r²SCAN run on ordered MgGe0.5Si0.5N2 (space group Pc, #7), +0.75% strain applied along the [100] axis finished: calculated Eg (direct) = 4.467 eV
PBE run on GaAl2PAs2 (space group P3m1, #156), +2.25% equibiaxial strain in (0001) finished: a-axis lattice constant = 4.093 angstrom, c = 9.703 angstrom, D_calc = 3.593 g/cm^3, mean nearest-neighbor separation = 2.449 angstrom, smallest first-neighbour distance of arsenic = 2.483 angstrom, d_max from As to its first coordination shell = 2.498 angstrom
PBEsol run on CdFeO2 (cadmium iron oxide) (space group P4/mmm, #123), in the unit cell of MgCdO2 finished: magnetic moment per atom = 1.0 μ_B/atom
PBEsol run on CGe2Si7 (space group R3m) finished: D_calc = 3.171 g/cm^3, mean nearest-neighbor separation = 2.230 angstrom, a-axis lattice constant = 3.732 angstrom, c = 46.08 angstrom, mean bond length between the C site and its 4 nearest neighbours = 2.143 angstrom
LDA (VWN) run on TaCu (space group C2/m) finished: average DOS within approximately ±0.2 eV of the Fermi level = 0.751 states/eV per atom
PET-OMat-S (machine-learned potential) run on ordered Zn0.5Cd0.5Te (space group P-4m2, #115), +1.2% equibiaxial strain in (001) (remark: without LO-TO splitting) finished: highest optical phonon frequency at Γ = 159 cm⁻¹
LDA run on lanthanum yttriate (space group P-3m1, #164), +1.6% equibiaxial strain in (0001) finished: average volume per atom = 14 A^3/atom
SevenNet-0 (machine-learned potential) run on BiSc2InN4 (bismuth scandium indium nitride) (space group P4/mmm, #123) finished: enthalpy of formation = -0.6 eV per atom
PBEsol run on Cu6AlSn (space group Pmm2), +3% uniaxial strain along [001] finished: a-axis lattice constant = 4.198 angstrom, unit-cell edge length b = 5.268 angstrom, c = 4.727 angstrom, D_calc = 8.372 g/cm^3, mean nearest-neighbor separation = 2.550 angstrom, smallest first-neighbour distance of tin = 2.634 angstrom
LDA run on zincblende copper monobromide, relaxed from I-4m2 finished: calculated Eg (direct) = 0.443 eV; vs observed: band gap = 2.94 eV (cubic, 300 K, direct)
PBEsol run on NbTeF2 (space group P4/mmm, #123) finished: D_calc = 4.883 g/cm^3, mean nearest-neighbor separation = 2.188 angstrom, a-axis lattice constant = 4.044 angstrom, c = 5.377 angstrom, mean bond length between the Te site and its 2 nearest neighbours = 2.688 angstrom
MACE-MPA-0 (machine-learned potential) run on Rh-Ni-Al compound RhNiAl2 (space group P4/mmm, #123), -1.2% strain applied along the [001] axis finished: lowest q = 0 optical phonon frequency ν_opt (minus sign if imaginary) = 133.1 cm⁻¹
HSE06@PBE run on GaAlB2N4 (space group Amm2), +2% uniaxial strain along [100] finished: calculated Eg = 4.5 eV
LDA (VWN) run on W-Cu compound WCu (space group R-3m, #166), in the unit cell of TiCu finished: average DOS within approximately ±0.2 eV of the Fermi level = 0.602 states/eV per atom, ⟨vF⟩ = 5.875 10⁵ m/s
PET-MAD-S 1.6 (machine-learned potential) run on Ru2Pt (space group C2/c) finished: enthalpy of formation = 0.0 eV per atom
revPBE+D3(BJ) run on indium(II) sulfide (space group C2/m, #12), -1% equibiaxial strain in (001) finished: average volume per atom = 22 A^3/atom; vs observed: unstrained InS (Pnnm): volume = 23.29 Å³/atom (diffraction)